compound  symmetry  case  theory  remark  result  expt.
HfMoN2F2  #115  -  DFT (PBEsol)  without LO-TO splitting  highest phonon wavenumber at q = 0 (without LO–TO splitting) 650 cm-1  -
YBO3  #221  -  DFT (PBE)  -  V/N 8.5 Å³ per atom  YBO3 (Cmcm): volume = 10.89 Å³/atom (diffraction)
Ta3Ga  #65  -  WC  -  DOS within ~0.2 eV of E_F 0.857 states/eV per atom; Fermi-surface average of v_F 4.340 10⁵ m/s  -
GeC3O8  C2  +3% uniaxial strain along [100], other dimensions held  mBJ  -  conduction-band effective mass 1.08 mₑ  -
Mg2ZrTiO6  #123  -  MACE-MPA-0 (machine-learned potential)  without LO-TO splitting  highest phonon wavenumber at q = 0 (without LO–TO splitting) 828 cm-1  -
Hf5S6Se2Te2  #8  -  PBE+D3(BJ)  -  minimum first-shell distance around Hf 2.507 Å; maximum distance from Hf to its first-shell neighbors 2.895 Å  -
Tl3GeF7  #127  -1.6% equibiaxial strain in (001)  r2SCAN meta-GGA  -  reciprocal of the direction-averaged inverse hole effective mass 1.115 mₑ; strain energy 1.774 meV atom⁻¹; average in-plane normal stress (+ tensile, − compressive) -0.761 GPa  -
In2Ga2N3As  #6  +0.75% strain applied along the [100] axis  DFT (PBE)  -  maximum distance from N to its first-shell neighbors 2.285 Å  -
VNbS4  #65  under an applied pressure of 2 GPa  DFT (PBE)  -  DOS within ~0.2 eV of E_F 0.640 states/eV per atom  -
InAl2Sb3  #156  uniaxial ε_[0001] = +1%, ε_⊥ = 0  DFT (PBEsol)  without LO-TO splitting  highest phonon wavenumber at q = 0 (without LO–TO splitting) 312 cm-1  -
N2OBr  R-3m  -  rev-vdW-DF2  -  ΔE_f 1.55 eV/atom  -
ordered InAs0.4Sb0.6  #160  -  PET-OMat-S (machine-learned potential)  -  incompressibility 40 GPa  -
Au  #225  -  DFT (PBE)  -  cell length a 4.155 Å; crystal density 18.24 g/cm³; mean distance to the closest neighbouring atom 2.938 Å  a = 4.08 Å (fcc), density = 19.3 g/cm³ (fc cubic, 293 K)
Zr2CrB2  #127  FM ordering  WC  -  DOS within ~0.2 eV of E_F 0.730 states/eV per atom; degree of spin polarisation around E_F -45.06 %; maximum atom-resolved spin moment 0.876 μB  -
Ta3CN2  Amm2  -  DFT (PBEsol)  -  V/N 11.5 Å³ per atom  -
Mg2Cd3Zn3O8  #156  -  DFT-LDA  -  V/N 13.0 Å³ per atom  -
SiO2  Ima2  +0.75% biaxial strain in the (100) plane  HSE06@PBE  -  computed minimum direct band gap 7.695 eV  unstrained SiO2 (P42/mnm): optical gap = 8.75 eV (single crystal, 290 K, optical absorption threshold)
Fe7Co4Ni3  P4mm  -  MACE-MPA-0 (machine-learned potential)  -  lowest zone-centre optic mode frequency (negative when imaginary) 64.48 cm-1  -
Be12Hf  #139  -  PET-OMat-S (machine-learned potential)  -  modulus of rigidity (Hill average) 130.2 GPa; Hill-averaged Young's modulus 287.7 GPa; second-order elastic constant C11 350.0 GPa; second-order elastic constant C12 -11.98 GPa; second-order elastic constant C13 40.73 GPa; second-order elastic constant C33 254.5 GPa  -
CrMoCN  R3m  -  WC  -  DOS within ~0.2 eV of E_F 0.402 states/eV per atom; Fermi-surface average of v_F 3.432 10⁵ m/s; degree of spin polarisation around E_F -14.27 %; maximum atom-resolved spin moment 1.484 μB  -
RuNiAl2  #123  -0.8% equibiaxial strain in (001)  DFT (PBE)  -  V/N 12.8 Å³ per atom  -
Ta2CN  #156  -1% equibiaxial strain in (0001)  r2SCAN meta-GGA  -  DOS within ~0.2 eV of E_F 0.528 states/eV per atom; Fermi-surface average of v_F 3.695 10⁵ m/s; strain energy 2.643 meV atom⁻¹; average in-plane normal stress (+ tensile, − compressive) -3.099 GPa  -
HfCl4  #13  -0.5% strain applied along the [001] axis  HSE06@PBE  -  computed minimum direct band gap 5.412 eV  -
Hf3TiCN3  #99  biaxially strained by +2% in the (110) plane, cell otherwise fixed  MS2  -  DOS within ~0.2 eV of E_F 0.315 states/eV per atom  -
SnSi3O8  Fmm2  at 1 GPa  DFT-LDA  doubtful  reciprocal of the direction-averaged inverse hole effective mass 1.971 mₑ  -
TmZn  #221  -  r2SCAN meta-GGA  -  V/N 22.1 Å³ per atom  volume = 21.70 Å³/atom (diffraction)
ZrS2  -  isolated sheet  r2SCAN meta-GGA  -  EA 5.23 eV  -
ordered Si0.5Ge2.5P4  #9  -  DFT (PBEsol)  -  mean distance d_avg of the 3 nearest atoms from the P site 2.345 Å  -
FeSi-type OsSi  #198  -  MACE-MPA-0 (machine-learned potential)  -  modulus of rigidity (Hill average) 89.69 GPa; Hill-averaged Young's modulus 215.2 GPa; second-order elastic constant C11 166.1 GPa; second-order elastic constant C12 96.14 GPa; second-order elastic constant C44 165.0 GPa; Poisson's ratio ν_H in the Hill approximation 0.200  -
CuHfTiBi3  Pmm2  -  DFT-LDA  -  V/N 21.6 Å³ per atom  -
CPb3  P-4m2  +3% biaxial strain in the (001) plane  DFT (PBE)  -  V/N 30.0 Å³ per atom  -
ordered Sn0.4Si0.6  #8  -  DFT (PBEsol)  -  minimum first-shell distance around Sn 2.572 Å; maximum distance from Sn to its first-shell neighbors 2.807 Å  -